First-principles data

1. KBH4 (space group R3m): r2SCAN volume 14 Å³/atom; vs measured: KBH4 (P42/nmc): volume = 12.01 Å³/atom (diffraction)
2. HoO4I (space group Pca21): HSE06 (remark: 4f levels left out) calculated min. direct gap 4.12 eV
3. InBrF2 (space group C2/m): r2SCAN+rVV10 lowest zone-centre optical mode frequency 63 cm-1, maximum phonon frequency ω_max at Γ (with NAC) 488 cm-1
4. ScSn (space group I41/amd): r2SCAN avg. imaginary dielectric constant from band-to-band transitions (800–2500 nm) 24.2, mean absorption cross section per unit volume of a small sphere in water at wavelengths from 700 to 1350 nm 4.4 μm² per μm³, mean absorption cross section per unit volume of a small sphere in water at wavelengths from 400 to 700 nm 10.2 μm² per μm³
5. ZrGa2Al intermetallic (space group I4/mmm): r2SCAN minimum over directions of the r2SCAN phonon-limited resistivity ρ at room temperature 9.36 μΩ·cm, ratio of the largest to the smallest principal resistivity calculated with r2SCAN 3.08, ρph(77 K) from Ziman's formula with r2SCAN 1.66 μΩ·cm, temperature coefficient of resistivity (TCR) due to electron-phonon scattering at room temperature, calculated with r2SCAN 0.372 % per K, r2SCAN Drude scattering time τ at room temperature 19.7 fs, ħω_p (r²SCAN) 4.54 eV
6. thorium osmium carbide Th2OsC2 (space group I4/mmm): vdW-DF3-opt2 volume 18 Å³/atom
7. lithium copper hydride LiCuH2 (space group R-3m): r2SCAN E_form -0.1 eV atom⁻¹
8. BaAu2O4 (space group Cmmm): r2SCAN, of the electrons alone, at long wavelengths optical index n 2.100, optical anisotropy Δn 0.672